{"compound": "Zr4ON3", "space_group": "Cmmm", "method": "r2SCAN", "V/N [Å^3/atom]": 12.1}
{"compound": "La5Pt2O12", "space_group": "C2/m", "method": "r2SCAN", "V/N [Å^3/atom]": 15.5}
{"compound": "CuHg2BSe4", "space_group": "I-4", "method": "r2SCAN", "V/N [Å^3/atom]": 22.4}
{"compound": "Na2ZnGeO4", "space_group": "Pc", "method": "r2SCAN", "V/N [Å^3/atom]": 13.2, "experimental value": "volume = 13.26 Å³/atom (diffraction)"}
{"compound": "InSnTe", "space_group": "R-3m", "method": "r2SCAN+rVV10", "V/N [Å^3/atom]": 35.8}
{"compound": "Zr4C3N", "space_group": "Pm-3m", "method": "r2SCAN", "V/N [Å^3/atom]": 12.8}
{"compound": "ZnCoPdO4", "space_group": "Imma", "method": "r2SCAN+U", "V/N [Å^3/atom]": 11.0}
{"compound": "Cu2ZrSeS2", "space_group": "C2/m", "method": "r2SCAN", "V/N [Å^3/atom]": 20.2}
{"compound": "RbNdS2", "space_group": "R-3m", "method": "r2SCAN+rVV10", "V/N [Å^3/atom]": 29.0, "experimental value": "volume = 29.06 Å³/atom (293 K, diffraction)"}
{"compound": "elpasolite Cs2NaLaBr6", "space_group": "Fm-3m", "method": "r2SCAN+rVV10", "V/N [Å^3/atom]": 37.7}
{"compound": "Na2Ni3(PO4)2(OH)2", "space_group": "C2/m", "method": "r2SCAN+U", "V/N [Å^3/atom]": 10.2}
{"compound": "ZnMo2O7", "space_group": "P2_1", "method": "r2SCAN", "V/N [Å^3/atom]": 18.1}